Calculated properties

Hg₂CdTe₃ (space group Imm2), (010)-oriented surface, 6.9 Å slab | DFT-PBEsol | calculated band gap: 1.1 eV
Mg₂BrCl₃ (space group C2/m), 2D form, layer number N = 1 | hybrid DFT (HSE06) | calculated band gap: 6.9 eV
GeSiO4 (space group P21), (001) surface, 7.1 Å film | HSE06@PBE | calculated band gap: 4.8 eV
AuCoSi₂ (space group Pmc2₁), (110)-oriented surface, 9.0 Å slab | DFT-PBE | calculated band gap: 0.0 eV
FeB-type TiSi (space group Pnma), (100) surface, 16.3 Å film | DFT (r2SCAN) | calculated band gap: 0.0 eV; vs experimental value: bulk TiSi (Pnma): band gap 0 eV (metallic, no gap)
HgCuNaI₄ (space group P222) | hybrid DFT (HSE06) | calculated band gap: 2.0 eV
Zn₅MgO₆ (space group P31m), (10-10)-oriented surface, 4.9 Å slab | HSE06@PBE | calculated band gap: 3.6 eV
GaAl₃Lu₄O₁₂ (space group R3) | hybrid DFT (HSE06) | calculated band gap: 5.6 eV
MnFeCoNi (space group Pmm2), (110) surface, 4.0 Å film | r2SCAN+rVV10 | calculated band gap: 0.0 eV
PtCoGeSi (space group Pmc2₁) | r2SCAN+rVV10 | calculated band gap: 0.0 eV
LaSO (space group Cmce), (110)-oriented surface, 8.0 Å slab | r2SCAN+D3(BJ) | calculated band gap: 2.3 eV; vs experimental value: LaSO (Cmce): optical gap 2.56 eV (the onset of absorption within the sulphur pairs, at an unstated temperature, by diffuse reflectance, on a powder)
Sr₂LiGe₃ (space group Pnnm), (010)-oriented surface, 5.9 Å slab | DFT (r2SCAN) | calculated band gap: 0.0 eV
MgZnO2 (space group P4/mmm) | hybrid DFT (HSE06) | calculated band gap: 3.5 eV; vs experimental value: Mg0.5Zn0.5O (alloy): band gap 4.5 eV (film)
Mo5As4 (space group I4/m), (110) surface, 20.3 Å film | DFT-PBEsol | calculated band gap: 0.0 eV
BiSbSeTe₂ (space group R3m), 2D form, N = 2 layers | HSEsol | calculated band gap: 0.7 eV
ZnSiAsBi (space group R3m), (11-20)-oriented surface, 6.2 Å slab | vdW-DF-C09 | calculated band gap: 0.0 eV
SnSSe (space group C2/m), 2D form, N = 3 layers | PBE+D3(BJ) | calculated band gap: 0.9 eV; vs experimental value: SnSSe (alloy, P-3m1): band gap 1.59 eV (nanostructure, diffuse reflectance)
NbWS4 (space group Pm), sheet, 1 layer | DFT-PBE | calculated band gap: 0.0 eV
CaCdCl4 (space group C2/m), sheet, 1 layer | HSE06@PBE | calculated band gap: 5.5 eV
GeSi₂N₄ (space group Pm) | PW91 | calculated band gap: 3.5 eV
BiSrS₂F (space group P4/nmm), 2D form, N = 2 layers | DFT (LDA) (remark: doubtful: the k-points may have missed a band edge, or a crossing of bands) | calculated band gap: 0.6 eV; vs experimental value: bulk BiSrS2F (tetragonal layered, P4/nmm): band gap 1.07 eV (powder, optical absorption)
PbSnMg₄O₈ (space group F-43m) | hybrid DFT (HSE06) | calculated band gap: 2.4 eV
BSbO₄ (space group I-4), (100)-oriented surface, 9.6 Å slab | DFT (r2SCAN) | calculated band gap: 3.2 eV
zircon VLuO₄ | hybrid DFT (HSE06) | calculated band gap: 4.5 eV; vs experimental value: optical gap 3.76 eV (at an unstated temperature, by optical absorption, on a single crystal)